{"compound": "PbGe3O8", "space_group": "#71", "method": "GGA-PBEsol", "formation energy from the elements [eV per atom]": -1.47}
{"compound": "YScInN3", "space_group": "Cmcm", "method": "SevenNet-0+D3(BJ) (machine-learned potential)", "formation energy from the elements [eV per atom]": -1.28}
{"compound": "TiMoN2", "space_group": "#166", "method": "GGA-PBE", "formation energy from the elements [eV per atom]": -0.92}
{"compound": "Ta2NbCN2", "space_group": "Amm2", "method": "DFT-LDA", "formation energy from the elements [eV per atom]": -1.16}
{"compound": "scandium orthotantalate", "space_group": "#115", "method": "GGA-PBE", "formation energy from the elements [eV per atom]": -3.03}
{"compound": "AgB", "space_group": "#194", "method": "r²SCAN", "formation energy from the elements [eV per atom]": 0.45}
{"compound": "Ba3HfSn2O9", "space_group": "Cmmm", "method": "GGA-PBEsol", "formation energy from the elements [eV per atom]": -2.72}
{"compound": "CaCr3V4O12", "space_group": "#2", "method": "PBE+U", "formation energy from the elements [eV per atom]": -2.44}
{"compound": "HfV4C3", "space_group": "P63/mmc", "method": "r²SCAN", "formation energy from the elements [eV per atom]": -0.50}
{"compound": "Ge2SiC", "space_group": "R3m", "method": "optB88-vdW", "remark": "doubtful: it includes the strain energy of another functional's geometry", "formation energy from the elements [eV per atom]": 0.47}
{"compound": "ReSSe", "system": "sheet", "method": "GGA-PBEsol", "remark": "doubtful", "formation energy from the elements [eV per atom]": -0.24}
{"compound": "Ru4SiPd", "space_group": "#187", "method": "PET-OMat-S (machine-learned potential)", "formation energy from the elements [eV per atom]": 0.17}
{"compound": "Cr7MoN8", "space_group": "#8", "method": "GGA-PBE", "remark": "doubtful", "formation energy from the elements [eV per atom]": -0.50}
{"compound": "Ti2CrN3", "space_group": "#12", "method": "PW91", "remark": "doubtful: it includes the strain energy of another functional's geometry", "formation energy from the elements [eV per atom]": -1.32}
{"compound": "HfNbIr2O8", "space_group": "#12", "method": "DFT-LDA", "remark": "doubtful: it includes the strain energy of another functional's geometry", "formation energy from the elements [eV per atom]": -2.24}
{"compound": "NbWMo2", "space_group": "#6", "method": "PET-OMAD-S (machine-learned potential)", "formation energy from the elements [eV per atom]": -0.06}
{"compound": "ZnMnAs", "space_group": "#129", "method": "GGA-PBE", "remark": "doubtful: it includes the strain energy of another functional's geometry", "formation energy from the elements [eV per atom]": 0.05}
{"compound": "ordered HfSe1.5Te0.5", "space_group": "#156", "method": "r²SCAN+rVV10", "remark": "doubtful: it includes the strain energy of another functional's geometry", "formation energy from the elements [eV per atom]": -1.39}
{"compound": "AuScF4", "space_group": "Cmmm", "method": "r²SCAN", "remark": "doubtful: it includes the strain energy of another functional's geometry", "formation energy from the elements [eV per atom]": -2.83}
{"compound": "Al3PAs2", "space_group": "#156", "method": "GGA-PBE", "formation energy from the elements [eV per atom]": -0.53}
{"compound": "yttrium orthoborate", "space_group": "#221", "method": "r²SCAN", "formation energy from the elements [eV per atom]": -2.53}
{"compound": "CuFe5Pt2", "space_group": "Cmmm", "method": "GGA-PBE", "formation energy from the elements [eV per atom]": -0.09}
{"compound": "TaNb2P3", "space_group": "#65", "method": "MACE-MPA-0 (machine-learned potential)", "formation energy from the elements [eV per atom]": -0.65}
{"compound": "Sc4TiMn24", "space_group": "#217", "method": "GGA-PBE", "formation energy from the elements [eV per atom]": -0.04}
{"compound": "Y2ZrO5", "space_group": "Cmcm", "method": "MACE-MPA-0 (machine-learned potential)", "formation energy from the elements [eV per atom]": -3.65}
{"compound": "TiZr2O6", "space_group": "#139", "method": "SevenNet-l3i5 (machine-learned potential)", "formation energy from the elements [eV per atom]": -3.08}
{"compound": "HgZnSTe", "space_group": "R3m", "method": "DFT-LDA", "formation energy from the elements [eV per atom]": -0.29}
{"compound": "AuLiI2", "space_group": "#160", "method": "PET-OMat-S (machine-learned potential)", "formation energy from the elements [eV per atom]": -0.69}
{"compound": "bismuth oxyselenide", "space_group": "#139", "method": "PW91", "remark": "doubtful: it includes the strain energy of another functional's geometry", "formation energy from the elements [eV per atom]": -1.01, "experiment": "formation enthalpy -438 kJ/mol, or -0.907 eV per atom (give or take 0.035, at 298 K, from decomposition pressures)"}
{"compound": "ordered Ba0.5Sr0.5ZrO3", "space_group": "#123", "method": "MACE-MPA-0+D3(BJ) (machine-learned potential)", "formation energy from the elements [eV per atom]": -3.45}
{"compound": "tetragonal TaNi3", "method": "SevenNet-l3i5 (machine-learned potential)", "formation energy from the elements [eV per atom]": -0.38}
{"compound": "TiCoNi3Si10", "space_group": "#160", "method": "GGA-PBE", "formation energy from the elements [eV per atom]": -0.36}